{"formula": "S2 Ti1", "sg": "P4_2/nmc, no. 137", "case": "at p = 4 GPa", "xc": "DFT (PBE)", "average volume per atom [Å^3/atom]": 17.6, "lab value": "S2 Ti1 (C2/m) at ambient pressure: volume 39.12 Å³/atom (diffraction)"}
{"formula": "rock-salt ZnO", "sg": "Fm-3m, no. 225", "case": "(001) biaxial strain, ε = +0.5%", "xc": "r2SCAN+D3(BJ)-ATM", "average volume per atom [Å^3/atom]": 9.7, "lab value": "unstrained ZnO (P63mc): volume 11.90 Å³/atom (298 K, diffraction)"}
{"formula": "C2 Ti1 V1", "sg": "Fd-3m, no. 227", "xc": "DFT (PBE)", "density ρ [g/cc]": 5.324, "mean distance to the closest neighbouring atom [Å]": 2.112, "lattice constant a [Å]": 8.495}
{"formula": "La1 O6 Sc1 Y2", "sg": "R3, no. 146", "case": "-2% uniaxial strain parallel to [11-20]", "xc": "DFT (PBE)", "average volume per atom [Å^3/atom]": 14.4}